α-SnS, biaxially strained by -1.5% in the (001) plane | HSE | a-axis length 11.23 Å | lattice parameter b 3.905 Å | length of lattice vector c 4.585 Å | ρ 4.981 g cm⁻³ | average nearest-neighbour interatomic distance 2.627 Å | shortest bond length from Sn to its first coordination sphere 2.627 Å; vs measured: SnS (Pnma): a = 11.19, b = 3.98, c = 4.33 Å (295 K, synchrotron powder XRD, on the paper's own axes); unstrained SnS (orthorhombic, Pnma): density 5.08 g/cm³
K2Ag2ThS4 (space group C2/m) | GGA-PBEsol (remark: without LO-TO splitting) | highest-frequency Γ mode without LO–TO splitting 283 cm-1
Ca2AgAs (space group Fm-3m) | GGA-PBEsol | cell volume per atom 23.2 Å³/atom
CaCuAl (space group I4/mmm) | mBEEF | cell volume per atom 21.9 Å³/atom
TiMo5 (space group Cmmm) | GGA-PBEsol | density of states within about 0.2 eV of the Fermi energy 0.572 states/eV per atom
Mn3Pt2 (space group P4/mmm), ε_[100] = -2%, uniaxial | PBEsol+DMFT (remark: not the ground state) | largest local d moment surviving at long times in the paramagnet 3.811 μB | maximum instantaneous local moment of a d shell 3.933 μB
LuAt3 (space group Cmcm) | r2SCAN+rVV10 | calculated band-gap energy 2.13 eV
Sc3AlO6 (space group R-3) | GGA-PBEsol | formation energy -3.51 eV per atom
Cs2LiAlCl6 (space group Fm-3m), at 0.5 gigapascals | GGA-PBEsol | lowest zone-centre optic mode frequency (negative when imaginary) 60.78 cm-1 | ε∞ (isotropic average) 3.174 | isotropically averaged refractive index n(λ → ∞) 1.782 | Δn (ne − no) 0.000
WSTe (space group C2/m) | rVV10 | density of states within about 0.2 eV of the Fermi energy 0.374 states/eV per atom
Ca4Sn2SeS7 (space group Pm) | r2SCANh | calculated band-gap energy 1.57 eV
Ga2ScAsS3 (space group Cm) | LDA | cell volume per atom 23.1 Å³/atom
ScPdCu2Ni2 (space group Imm2) | AM05 | density of states within about 0.4 eV of the Fermi energy 0.800 states/eV per atom | ΔE_mix vs. F-43m ScPdNi4 and F-43m ScPdCu4 -10.62 meV per atom
K3SbSe3 (space group R3m) | r²SCAN (remark: without LO-TO splitting) | highest-frequency Γ mode without LO–TO splitting 220 cm-1
Ba4Zn2Sb3P (space group Cm) | GGA-PBEsol | formation energy -0.89 eV per atom
RbKCd2Cl4Br2 (space group I4/mmm) | MS2 | effective mass of electrons 0.24 m₀
ZrPd2Cd (space group Fm-3m), with the lattice vectors of ZrPd2In | WC | density of states within about 0.2 eV of the Fermi energy 0.674 states/eV per atom | Fermi-surface average of vF 4.921 10⁵ m/s
chalcopyrite ZnGeP2, +1% biaxial (110) strain at constant perpendicular cell length | HSEsol+SOC | lowest zone-centre optic mode frequency (negative when imaginary) 101.5 cm-1
Ba2H2BrI (space group P4mm) | PBEsol+D3(BJ) | formation energy -1.82 eV per atom
HfZn2 (space group P-3m1) | PET-OMAD-S (machine-learned potential) | cell volume per atom 16.2 Å³/atom; vs measured: HfZn2 (Fd-3m): volume 16.34 Å³/atom (diffraction)
K2HfBr6 (space group C2/m) | r²SCAN | ε∞ (isotropic average) 3.134 | isotropically averaged refractive index n(λ → ∞) 1.770
Sr3AsSb (space group Pmmn), on the lattice of Sr3AsBi | HSE | calculated Eg (direct) 1.445 eV
BaSeI (space group Immm) | GGA-PBEsol | G_VRH 7.02 GPa | VRH Young's modulus 18.84 GPa | Poisson's ratio (Hill) 0.343 | vL (polycrystal) 2.460 km s⁻¹ | transverse acoustic velocity vT in polycrystalline form 1.204 km s⁻¹
KAlSe2 (space group R-3m) | r²SCAN | ρ 3.904 g cm⁻³ | average nearest-neighbour interatomic distance 2.765 Å | a-axis length 3.818 Å | length of lattice vector c 22.64 Å | average of the 6 shortest interatomic distances from the K site 3.252 Å
ScGa2Al2N5 (space group R3m), -1% biaxial strain in the (0001) plane | HSE12 | cell volume per atom 11.3 Å³/atom
W3SiGe5 (space group C2), +1.8% shear, axes [001] and [010] | HISS+SOC | calculated band-gap energy 0.00 eV
Ga4SiO4 (space group I-4) | SevenNet-l3i5 (machine-learned potential) | G_VRH 23.93 GPa | VRH Young's modulus 64.60 GPa | elastic modulus C11 87.24 GPa | elastic modulus C12 52.77 GPa | elastic modulus C13 67.02 GPa | elastic modulus C33 112.9 GPa
STe2 (space group Fmmm) | LDA | bulk modulus B 60 GPa
CdSnAsSb (space group R3m) | r²SCAN | cell volume per atom 31.7 Å³/atom
V6C3N2 (space group C2/m) | r²SCAN | resistivity ρ at 300 K 41.0 micro-ohm cm
In6P4SbAs (space group Cm) | r²SCAN (remark: doubtful: the gap is so narrow that the bands may be crossed or inverted) | calculated Eg (direct) 0.088 eV
InAl3P2As2 (space group R3m), biaxially strained by +2% in the (0001) plane | r2SCAN0 | calculated band-gap energy 2.89 eV